Computed values

Within GW (G0W0@PBE), CaMg₂Sb₂ (P3̄m1) is found to have a calculated E_g^dir of 2.011 eV. Within HSE06@PBE, NaLiTa₂O₆ (R3) (-3% equibiaxial strain in (101̄0)) is found to have a calculated E_g^dir of 5.235 eV. Within HSE06@PBE, wurtzite magnesium telluride (optimized starting from the Cmc2_1 phase) is found to have a calculated E_g^dir of 3.280 eV. In the lab, it shows a band gap of 3.49 eV (β, wurtzite, direct). Within HSEsol, GeSi₂O₆ (C222) is found to have a calculated E_g^dir of 6.525 eV. Within optB88-vdW, PbSiCTe (R3m) is found to have a calculated E_g^dir of 0.475 eV. Within HSE06@PBE, InGaS₂ (P3m1) is found to have a calculated E_g^dir of 1.833 eV. Within HSE06@PBE, SiGe (P6̄m2) (-0.5% equibiaxial strain in (101̄0)) is found to have a calculated E_g^dir of 1.044 eV. SnGe₂SiO₈ (C2/m) (ε_biax = +3% in the (001) plane, all other strains zero) was studied in r2SCAN+D3(BJ), where its calculated E_g^dir equals 2.118 eV. In₅AlN₆ (P31m) was studied in HSE06, where its calculated E_g^dir equals 1.289 eV. Within HSE06@PBE, In₂GaP₃ (I4̄m2) (-2% equibiaxial strain in (110)) is found to have a calculated E_g^dir of 1.627 eV. Within vdW-DF2, In₂BAlN₄ (Cm) is found to have a calculated E_g^dir of 0.817 eV. Within PBE0, lonsdaleite silicon is found to have a calculated E_g^dir of 2.291 eV. Measurements on Si (phase not stated) find a smallest direct gap of 3.4 eV (4.2 K, at Γ point). A 2D form of tungsten ditelluride (uniaxially strained by +1.5% along a shortest lattice vector) was studied in PBEsol, where its calculated E_g^dir equals 1.130 eV. rutile (titanium dioxide) (ε_biax = +3% in the (100) plane, all other strains zero) was studied in GFN1-xTB (tight binding), where its calculated E_g^dir equals 1.425 eV. Experiment gives unstrained TiO2 (rutile, P42/mnm) a smallest direct gap of 3.2 eV. SnSi₅C₆ (P3m1) (under uniaxial strain of -3% in the [11̄00] direction, other dimensions fixed) was studied in HSE06@PBE, where its calculated E_g^dir equals 3.251 eV. rubidium hydride (Fm3̄m) (lattice fixed to that of CsH) was studied in PBE0@PBE, where its calculated E_g^dir equals 4.581 eV. As measured, unstrained RbH (Fm-3m) has a band gap of 4.91 eV (powder, optical transmission). Within HSE06@PBE, a 2D form of indium monoselenide (both in-plane lattice constants changed by -1.5%) is found to have a calculated E_g^dir of 2.363 eV. Within r2SCAN+rVV10, SiGe7 (Cm) is found to have a calculated E_g^dir of 0.219 eV. Within GW (G0W0@PBEsol), HfSnO₄ (Cmmm) (-1.2% strain applied along the [100] axis) is found to have a calculated E_g^dir of 4.070 eV. yttrium scandate (P6₃/mmc) (+1.6% strain applied along the [11̄00] axis) was studied in HSE06, where its calculated E_g^dir equals 4.891 eV. Within r2SCANh, SrPbAsI (R3m) is found to have a calculated E_g^dir of 2.116 eV. LaScAl₂O₆ (I4̄2m) (1.5 GPa) was studied in HSE06+D3(BJ), where its calculated E_g^dir equals 4.661 eV. Within GW (G0W0@PBEsol), layered lithium cobalt oxide is found to have a calculated E_g^dir of 1.890 eV. hexagonal germanium dioxide was studied in r2SCAN, where its calculated E_g^dir equals 4.149 eV. When it is measured, the band gap is 6.6 eV (hexagonal, quartz type).